* Y2Pt2In (P4/mbm): hybrid DFT (HSE06) computed band gap 0.00 eV
* Ti4Pd2Si3Ge (Amm2): HSEsol computed band gap 0.00 eV
* Sc4C3 (I-43d), ε_biax = -0.8% in the (110) plane: hybrid DFT (HSE06) computed band gap 0.98 eV
* MgGaSiN3 (Cc), +2% biaxial strain parallel to (001), zero out-of-plane strain: hybrid DFT (HSE06) computed band gap 4.56 eV
* CsAlAsH (P3m1), ε_biax = +1.6% in the (0001) plane: DFT (PBEsol) computed band gap 1.61 eV
* PtTe2O8 (C2/m): r2SCAN+rVV10 computed band gap 1.61 eV
* Ba6Ni5Se15 (R32): hybrid DFT (HSE06) (remark: doubtful: a missing or small moment may come from starting with too little spin, or none) computed band gap 0.00 eV
* C18H14O2S2 (P-1), under an applied pressure of 4 GPa: r2SCAN+D3(BJ) computed band gap 0.62 eV
* Ni2Se (Cmcm), +2% uniaxial deformation along [001]: MS-PBEl computed band gap 0.00 eV
* CoPt7 (Fm-3m): HISS computed band gap 0.00 eV
* Co2PtAl4 (Imm2): hybrid DFT (HSE06) computed band gap 0.00 eV
* GdLi2Au3 (P4/mmm): hybrid DFT (HSE06) computed band gap 0.00 eV
* LaMgAl4 (F-43m): hybrid DFT (HSE06) computed band gap 0.00 eV
* wolframite-type InVO4 (P2/c), ε_biax = +2% in the (100) plane: HLE17 computed band gap 1.55 eV
* W2Mo2SeTe7 (Cm), ε_biax = +2% in the (100) plane: rev-vdW-DF2 computed band gap 0.52 eV
* HfGe (Pnma): DFT (PBEsol) computed band gap 0.00 eV; vs measured: band gap = 0 eV (metallic, no gap)
* Mo3Se4 (R-3m), in the Bi3Se4 lattice: hybrid DFT (HSE06) computed band gap 0.00 eV; vs measured: unstrained Mo3Se4 (Chevrel phase, R-3): band gap = 0 eV (a metal, no gap)
* CrRuP (Pnma), ε_biax = +2.4% in the (001) plane: DFT (r2SCAN) (remark: doubtful: the gap is so narrow that the bands may be crossed or inverted) computed band gap 0.06 eV
* TaBAsO (P4/nmm), in the VBAsO lattice: hybrid DFT (HSE06) computed band gap 0.00 eV
* C14H10N2 (P21/c): r2SCAN+D3(BJ)-ATM computed band gap 2.73 eV
* Ti2ZrRuN4 (P-6m2), under an applied pressure of 9 GPa: optB88-vdW computed band gap 0.00 eV
* LuZrInAl (P4mm): hybrid DFT (HSE06) computed band gap 0.00 eV
* Ba2FeNbO6 (Fm-3m): HSEsol computed band gap 2.60 eV
* Zr2Pt2Se7Te (P3m1), applied [1-100]–[11-20] shear of +3.6%: HSE06+D3(BJ) computed band gap 0.00 eV
* MgAuCl3 (R-3), on the lattice of MgAgCl3: B3LYP computed band gap 4.03 eV
* PbO (P63mc): LC-ωPBE computed band gap 6.50 eV; vs measured: PbO (tetragonal, P4/nmm): band gap = 1.9 eV (indirect)
* Sc5Cu4Al (P4/mmm), +1.5% uniaxial strain along [100]: DFT (r2SCAN) computed band gap 0.00 eV
* Se2S (P21), -2.4% biaxial strain in the (001) plane: MN15-L computed band gap 2.21 eV
* BaGa2B2O7 (Cmcm), ε_biax = -4.5% in the (001) plane: hybrid DFT (HSE06) computed band gap 6.03 eV
* RuGaO4 (P21/c): DFT (PBEsol) computed band gap 0.00 eV
* Pb5MgSe3Te3 (P3m1), ε_biax = -4.5% in the (11-20) plane: DFT (r2SCAN) computed band gap 0.37 eV
* CdSc4Sb4Se (R3m): DFT (r2SCAN) computed band gap 1.45 eV